cobalt oxide (Co2O) in Pnnm, lattice parameters set to Co2N values by DFT (r2SCAN) -> magnetization M 1.4 μB per atom
CoNb2O6 in C2/m by hybrid DFT (HSE06) -> magnetization M 0.3 μB per atom
Eu-Pt-Al compound EuPtAl2 in R3m by HSE12s -> magnetization M 1.9 μB per atom
bismuth ruthenium iron oxide (Bi2RuFeO6) in P4/mmm by mTASK -> magnetization M 0.6 μB per atom
Re2 S1 Te7 V2 in P3m1 by rVV10 -> magnetization M 0.3 μB per atom
Hf-V-Sn compound HfV2Sn3 in Cmcm by DFT-PBE -> magnetization M 0.0 μB per atom
C18H19F2FeN6O3S2 in Cc by PBEsol+SOC -> magnetization M 0.0 μB per atom
GdBi2O4Cl in P4/mmm by AM05+U -> magnetization M 0.9 μB per atom
palladium manganese nickel sulfide (Pd6MnNiS8) in P2/m by DFT (r2SCAN) -> magnetization M 0.3 μB per atom
MoRh2Co in Cmcm by MN15-L (remark: doubtful) -> magnetization M 0.3 μB per atom
FeCoPtNi in Pmmm, +1.5% uniaxial strain along [010] by WC -> magnetization M 1.4 μB per atom; vs measured: unstrained FeCoPtNi (alloy, Fm-3m): saturation moment per atom 1.452 μB (50 K, isothermal magnetization)
Ru-Co compound RuCo5 in P-62m by DFT (LDA) -> magnetization M 1.1 μB per atom